DFT results

| Crystal | Symmetry | System | experiment | Theory | Result |
|---|---|---|---|---|---|
| SnIn2Te4 (tin indium telluride) | - | sheet | - | LDA | DOS within ~0.2 eV of E_F 0.268 states/eV per atom |
| BaTi2O5 (barium titanium oxide) | C2/m, no. 12 | -1.5% biaxial strain parallel to (001) | unstrained BaTi2O5 (C2): band gap = 3.4 eV (single crystal, optical absorption edge) | r²SCAN | calculated band gap 2.30 eV |